Simulation summary

intermetallic AgAuSn [F-43m] was studied in r²SCAN, where its atomic volume equals 22.3 Å^3/atom.
magnesium zinc selenide (MgZn3Se4) [R3m] was studied in PET-OMat-S (machine-learned potential), where its formation energy per atom equals -0.84 eV atom⁻¹.
Within GGA-PBEsol, CsScGeBr6 [P312] (external pressure of 2 GPa) (remark: without LO-TO splitting) is found to have an ω_max(Γ) of 265 cm-1.
Within rVV10, Sb3P [P-1] is found to have a lowest Γ-point phonon frequency excluding acoustic modes (imaginary reported as negative) of 41.87 cm-1.
Within MACE-MPA-0 (machine-learned potential), Ca2ZnO3 [C2/m] is found to have a lowest Γ-point phonon frequency excluding acoustic modes (imaginary reported as negative) of 83.44 cm-1.
Zn5S3Se2 [C2] was studied in GGA-PBEsol, where its direction-averaged optical dielectric constant equals 6.611 and its polarization-averaged long-wavelength refractive index equals 2.571.
molybdenum vanadium boride (MoV2B6) [P6/mmm] was studied in GGA-PBEsol, where its formation energy per atom equals -0.64 eV atom⁻¹.
In3Ga3P5Bi [Cm] was studied in PET-OMAD-S+D3(BJ) (machine-learned potential), where its Debye characteristic temperature from elastic data equals 263.7 K.
Within r²SCAN, intermetallic Ta5V [P4/mmm] is found to have a lowest Γ-point phonon frequency excluding acoustic modes (imaginary reported as negative) of 55.11 cm-1.
intermetallic AuZn [P2_13] was studied in GGA-PBEsol, where its atomic volume equals 15.6 Å^3/atom. In experiments on AuZn (Pm-3m), the volume is 15.58 Å³/atom (diffraction).
In2Ga2BN5 [I-4m2] was studied in TASK, where its CBM effective mass equals 0.17 mₑ.
Within DFT-LDA, lead zirconium tin oxide (Pb3Zr2SnO9) [P3m1] is found to have a calculated Eg of 3.00 eV.